With PBEsol, we obtain for Sr incorporated on the Ca sublattice in Ca2RhPt3Si4 (C222) (1 in every 6 substituted) a density of states N(E) averaged over approximately EF ± 0.4 eV of 0.399 states/eV per atom.
With optPBE-vdW, we obtain for La6Cu3Zn10In2Ga9 (P1) (intermediate pair configuration) (remark: doubtful: the average over energy may be far from the value at the Fermi level itself, and can even change the other way) a density of states N(E) averaged over approximately EF ± 0.4 eV of 0.403 states/eV per atom.
Calculations on Zn incorporated on the Mg sublattice (next to 7 Ag, 4 Mg and 3 Pd) in Mg4Pd2Ag3 (P-3m1) (1 in every 16 substituted) with r2SCAN+SOC yield a density of states N(E) averaged over approximately EF ± 0.4 eV of 0.331 states/eV per atom.
With r²SCAN, we obtain for ordered TiTa0.5Nb0.5Al5Hg (Pmm2) (closely spaced dopants) a density of states N(E) averaged over approximately EF ± 0.4 eV of 0.464 states/eV per atom and an E_int of the pair (< 0 for attraction) of -0.809 eV.
Experiment gives Mn3Pt (Pm-3m) an ordered moment of 3 μB (for Mn, give or take 0.3, at 77 K, by neutron diffraction, on a powder). With MVS, we obtain for Mn3Pt (Pm-3m) a density of states N(E) averaged over approximately EF ± 0.4 eV of 0.896 states/eV per atom, a spin polarization P close to the Fermi level of -3.43 % and a largest local spin magnetic moment μ_spin of 3.390 μ_B.
With PBEsol, we obtain for Ru2Ge3 (I4/mmm) a density of states N(E) averaged over approximately EF ± 0.4 eV of 0.719 states/eV per atom, a spin polarization P close to the Fermi level of 3.65 % and a largest local spin magnetic moment μ_spin of 0.404 μ_B.
With SG4, we obtain for Pb incorporated on the Ti sublattice (site 3 of 3) in Hf2Zr2Ti3N7 (R3m) (11.1% Pb-doped) a density of states N(E) averaged over approximately EF ± 0.4 eV of 0.349 states/eV per atom.
With optPBE-vdW, we obtain for GdAgCu4 (F-43m) a density of states N(E) averaged over approximately EF ± 0.4 eV of 0.519 states/eV per atom, a spin polarization P close to the Fermi level of -15.39 % and a largest local spin magnetic moment μ_spin of 6.806 μ_B.